Calculated properties

Formula & Space group & Case & Method & Volume [Å³ per atom] & experiment \\
\hline
LiZn & I4$_{1}$/amd, tetragonal & - & PBEsol & 14.0 & LiZn (Fd-3m): volume = 15.14 Å³/atom (diffraction) \\
Pb2TiNbO6 & P4/mmm & -3% uniaxial strain along [110] & PW91 & 13.0 & - \\
CsMnSb & P4/nmm, tetragonal & - & r2SCAN & 34.5 & - \\
ordered Mg$_{0.4}$Zn$_{0.6}$O & I$\bar{4}$m2, tetragonal & - & PET-MAD-S 1.6 (machine-learned potential) & 11.8 & - \\